Computed values

## Sb3BiSe2Te4, two-dimensional structure
HSE06@PBE results
electron affinity: 4.27 eV

## monoclinic MgMnSeTe (space group Pm, No. 6), uniaxial [001] strain of -1%
DFT-PBEsol results
net moment: 0.00 μB/atom

## 4H-Ag
GFN1-xTB (tight binding) results
energy relative to the R-3m structure: 0.40 meV/atom

## Pb2ZrTiO6 (space group I4/m)
DFT-PBEsol results
volume: 13.0 Å³/atom

## trigonal SnO2 (space group P3221, No. 154)
DFT-PBEsol results
mean electron mass: 0.31 m_e
expt.: SnO2 (P42/mnm): electron mass 0.3 m_e (density-of-states)

## hexagonal Pd3Sn (space group P-6m2, No. 187), under biaxial strain of +1.2% in the (0001) plane
DFT (LDA) results
mean Fermi velocity: 3.936 10⁵ m/s
energy relative to the unstrained cell: 1.496 meV/atom
mean in-plane stress, positive in tension: 1.396 GPa

## HfSSe, two-dimensional structure
MS2 results
mean electron mass: 0.39 m_e

## trigonal Sc3BN4 (space group P3m1, No. 156)
DFT-PBEsol results
volume: 12.3 Å³/atom

## monoclinic Ti4V3N7 (space group C2/m, No. 12), uniaxial [100] strain of +2%
GFN1-xTB (tight binding) results
volume: 8.4 Å³/atom

## rhombohedral In2Ga3As5 (space group R3m, No. 160), in the unit cell of In2Ga3P5
r²SCAN0 results
theoretical band gap: 2.08 eV
expt.: Ga0.6In0.4As (alloy, F-43m): band gap 0.9 eV (polycrystal, direct, n-type, extrapolated to 0 K, optical absorption)

## rhombohedral InAlSb2 (space group R3m, No. 160)
DFT-PBE results
elastic constant C33: 83.17 GPa
elastic constant C44: 20.99 GPa
Poisson's ratio (Hill average): 0.264
Vickers hardness (empirical estimate): 3.565 GPa
longitudinal speed of sound in a polycrystal: 3.906 km/s
transverse speed of sound in a polycrystal: 2.213 km/s

## Zr2PtSe6, sheet
DFT-r2SCAN results
ionization energy: 5.82 eV

## WPO5 (space group Pnma), -0.5% biaxial strain in the (001) plane
DFT-PBEsol results
longest distance from W to its first shell of neighbours: 2.007 Å
strain normal to the (001) plane: 0.617 %

## MgZnSi2As4 (space group I-4), -2.4% uniaxial strain along [110]
PW91 results
theoretical band gap: 1.19 eV

## orthorhombic BiTaO4 (space group Cmmm, No. 65)
DFT-PBEsol results
volume: 14.1 Å³/atom
expt.: BiTaO4 (Pnna): volume 13.72 Å³/atom (diffraction)

## LaYRh6Al4 (space group P6/mmm)
PET-OMat-S (machine-learned potential) results
volume: 17.4 Å³/atom